Calculations on Fe3W2As [P6_3/mmc] (spins 120° order) with DFT (PBEsol) yield a theoretical band gap of 0.0 eV.

With PBEsol+D3, we obtain for SrHOCl [P6_3mc] a theoretical band gap of 5.0 eV.

Calculations on Y3Al9N2 [P-3m1] (on the lattice of Al9In3N2) with DFT (PBEsol) yield a theoretical band gap of 0.0 eV.

Calculations on Ni2CoSi [F-43m] with HSEsol yield a theoretical band gap of 0.0 eV.

Calculations on In2Y3N5 [Immm] with HSE03 yield a theoretical band gap of 1.6 eV.

In experiments on As2Se3 (amorphous) at ambient pressure, the optical gap is 1.76 eV (298 K, Tauc gap). Calculations on As2Se3 [C2/m] (at 4.5 GPa) with MS-B86bl yield a theoretical band gap of 0.4 eV.

Calculations on Bi4Pt4Ti3 [I-42m] (+2% biaxial strain in the (100) plane) with hybrid DFT (HSE06) yield a theoretical band gap of 0.7 eV.

Experiment gives PtO (phase not stated) a band gap of 1.3 eV (anodic passive film on the metal). Calculations on PtO [P6_3mc] with OFR2 yield a theoretical band gap of 0.0 eV.

Calculations on C6H28N6S6Si2 [P-1] with hybrid DFT (HSE06) yield a theoretical band gap of 4.4 eV.

Calculations on SnInCa [P6_3/mmc] (at 2 GPa) with hybrid DFT (HSE06) yield a theoretical band gap of 0.0 eV.

Experiment gives unstrained SnO (P4/nmm) a band gap of 0.7 eV. With DFT-LDA, we obtain for SnO [P6_3mc] (on the lattice of PbO) a theoretical band gap of 1.2 eV.

With HSE06+D3(BJ), we obtain for Hf2Zr2S5Te3 [Pm] (-2.4% uniaxial strain along [001]) a theoretical band gap of 0.0 eV.

Calculations on β-oxygen (O) (at 1.5 GPa) with HSE06+D3 (remark: doubtful: the pseudopotential, basis or grid may have caused an error) yield a theoretical band gap of 3.8 eV.

In the lab, SiO2 (quartz, P3121) shows a band gap of 9.0 eV (approximate). Calculations on pyrite-type SiO2 [Pa-3] with hybrid DFT (HSE06) yield a theoretical band gap of 6.6 eV.

With hybrid DFT (HSE06), we obtain for Cu3Pd5 [C2/m] a theoretical band gap of 0.0 eV.

Measurements on BiAgS2 (alloy, Fm-3m) find a band gap of 0.79 eV (photothermal deflection spectroscopy). Calculations on BiAgS2 [P4mm] with GAM yield a theoretical band gap of 0.7 eV.

Calculations on ScPbIO6 [P312] (on the lattice of GaPbIO6) with r²SCAN+rVV10 yield a theoretical band gap of 2.4 eV.

Experiment gives BiNiO3 (triclinic distorted perovskite, P-1) a band gap of 1.1 eV (powder, soft X-ray emission and absorption). With DFT (r2SCAN), we obtain for BiNiO3 [Pm-3m] a theoretical band gap of 0.0 eV.

Calculations on V2WS2Se4 [P3m1] (+3% shear strain between [11-20] and [1-100]) with PBEsol+DMFT yield a theoretical band gap of 0.0 eV.

With OFR2, we obtain for CuAuZr4 [I422] a theoretical band gap of 0.0 eV.

With hybrid DFT (HSE06), we obtain for BaLaCuS2Se [Cmcm] (-1.5% biaxial strain in the (100) plane) a theoretical band gap of 2.3 eV.

With PBEsol+SOC, we obtain for Mn2Hg2SeTe3 [P3m1] a theoretical band gap of 0.0 eV.

Calculations on InAg2SbSe4 [Aem2] with hybrid DFT (HSE06) yield a theoretical band gap of 1.9 eV.

Calculations on Ga2CuPdCa [I-4m2] with hybrid DFT (HSE06) yield a theoretical band gap of 0.0 eV.